Calculated properties

DFT-r2SCAN predicts that a Cu3O7PbTi2(11-22) slab (space group P6_3/mcm, hexagonal) has a surface energy of 0.19 J/m².

Boltzmann equation in r²SCAN predicts that Ga3InN4 (space group I-42m, tetragonal) (temperature: 300) has a mean lattice thermal conductivity in r2SCAN at 300 K of 84.1 W/(m K), a lattice thermal conductivity in its worst direction at 300 K by the Boltzmann equation in r2SCAN of 81.84 W/(m K), a ratio of the best direction's lattice thermal conductivity to the worst's at 300 K by the Boltzmann equation in r2SCAN of 1.04, a mean width of the phonons, as a share of their frequency, at 300 K by the Boltzmann equation in r2SCAN of 0.23 % and a share of the lattice thermal conductivity that is tunnelling between modes at 300 K by the Boltzmann equation in r2SCAN of 0.17 %. Experimentally, In0.25Ga0.75N (alloy, P63mc) has a thermal conductivity of 2.8 W/(m K) (film, 608 nm, 295 K, time-domain thermoreflectance).

DFT-r2SCAN predicts that WRe2Al (space group Fm-3m) has a density of 16.44 g/cm³, an energy above competing phases of 45 meV/atom, a cohesive energy of 6.77 eV/atom and a states at Fermi level of 0.46 per eV per atom.

r²SCAN+rVV10 gives a GaInK2Sn4(103) slab (space group P2_12_12_1, orthorhombic) (remark: perhaps lowered by a distortion) a surface energy of 0.61 J/m².

DFT-r2SCAN gives nickel dioxide (space group P4_2/mnm, tetragonal) a volume of 8.7 Å³ per atom.

DFT-r2SCAN predicts that CoSbSc (space group F-43m, cubic) has a net magnetic moment of 0.00 μB per atom.

HSEsol predicts that AgPt2Sn3Th2Tm (space group P3m1, trigonal) has a volume of 24.9 Å³ per atom.

r²SCAN+U predicts that alpha-ferric oxide (space group R-3c, rhombohedral) (gap: own, wavelength: 193, thickness: 500) has a calculated height of the onset of absorption above the band gap of 0.04 eV, a calculated Kane energy of the transition across the least direct gap of 0.05 eV, a refractive index at 193 nm of 1.37 and a birefringence at 193 nm of 0.064. Measurements on it find a refractive index of 3.08 (hematite, at 589 nm, mean over optical directions) and a size of the birefringence of 0.28 (hematite, at 589 nm, approximate).